[LAK] LuNbO₄ [P-4m2, #115]: average volume per atom = 12 Å³/atom
[WC] B2 AgLa: average volume per atom = 27 Å³/atom; vs experiment: volume 26.58 Å³/atom (diffraction)
[PET-MAD-S 1.6 (machine-learned potential)] ScInAl4N6 [Cm], +1.5% biaxial strain in the (010) plane: average volume per atom = 12 Å³/atom
[EAM (force field)] L12 Fe₃Ni [Pm-3m, #221]: average volume per atom = 12 Å³/atom
[GGA-PBEsol] PbSi3C3Sn [Cm]: average volume per atom = 15 Å³/atom
[RPBE] TiO2 [P42/nmc]: average volume per atom = 11 Å³/atom; vs experiment: TiO2 (P42/mnm): volume 10.39 Å³/atom (300 K, diffraction)
[GGA-PBE] Al₃GaN₄ [P-43m, #215], -2% biaxial strain in the (001) plane: average volume per atom = 11 Å³/atom
[r²SCAN] ThAl4C4 [I4/m]: average volume per atom = 13 Å³/atom
[GFN1-xTB (tight binding)] Ga₂In₃P₅ [R3m, #160], -3% biaxial strain in the (0001) plane: average volume per atom = 24 Å³/atom
[RPBE] AgCo₄Rh [P-6, #174], +4.5% biaxial strain in the (10-10) plane: average volume per atom = 14 Å³/atom
[PBEsol+D3(BJ)] AlGaSb₂ [P3m1, #156]: average volume per atom = 28 Å³/atom
[AM05] C₂TaV [P4/mmm, #123]: average volume per atom = 10 Å³/atom
[GGA-PBE] rorisite (CaClF) [P4/nmm, #129], at 10 GPa: average volume per atom = 16 Å³/atom; vs experiment: CaClF (P4/nmm) at ambient pressure: volume 17.23 Å³/atom (diffraction)
[PBE+D3(BJ)] As₄CdGeP₂ [P-6m2, #187], at 3 GPa: average volume per atom = 18 Å³/atom
[PET-OMat-S (machine-learned potential)] Bi₂CdMg₂ [P-3m1, #164]: average volume per atom = 30 Å³/atom
[rev-vdW-DF2] SeSnTe [P3m1, #156]: average volume per atom = 28 Å³/atom
[PBE+D3(BJ)] BiS₂Se₂Ta [P3m1, #156], at 1.5 GPa: average volume per atom = 22 Å³/atom
[SevenNet-0 (machine-learned potential)] Gd₂N₃Ti [Immm, #71], -1% biaxial strain in the (100) plane: average volume per atom = 13 Å³/atom
[GGA-PBE] HfWC2 [P4/mmm]: average volume per atom = 11 Å³/atom
[GGA-PBEsol] Cu₃N [Pm-3m, #221], -3.6% uniaxial strain along [001]: average volume per atom = 13 Å³/atom; vs experiment: unstrained Cu3N (Pm-3m): volume 13.87 Å³/atom (diffraction)
[GGA-PBEsol] Al₂CoRu [P4/mmm, #123], at 3 GPa: average volume per atom = 12 Å³/atom
[DFT-LDA] CdFHO [P6₃mc, #186] (remark: doubtful: it relaxed to a cell whose proportions differ from the given one's by over 8%): average volume per atom = 11 Å³/atom
[GGA-PBEsol] CoNi₃Si₈ [Cmmm, #65], -0.8% uniaxial strain along [010]: average volume per atom = 13 Å³/atom
[SevenNet-0+D3(BJ) (machine-learned potential)] Al₃As₂Sb [P3m1, #156], +1% biaxial strain in the (0001) plane: average volume per atom = 25 Å³/atom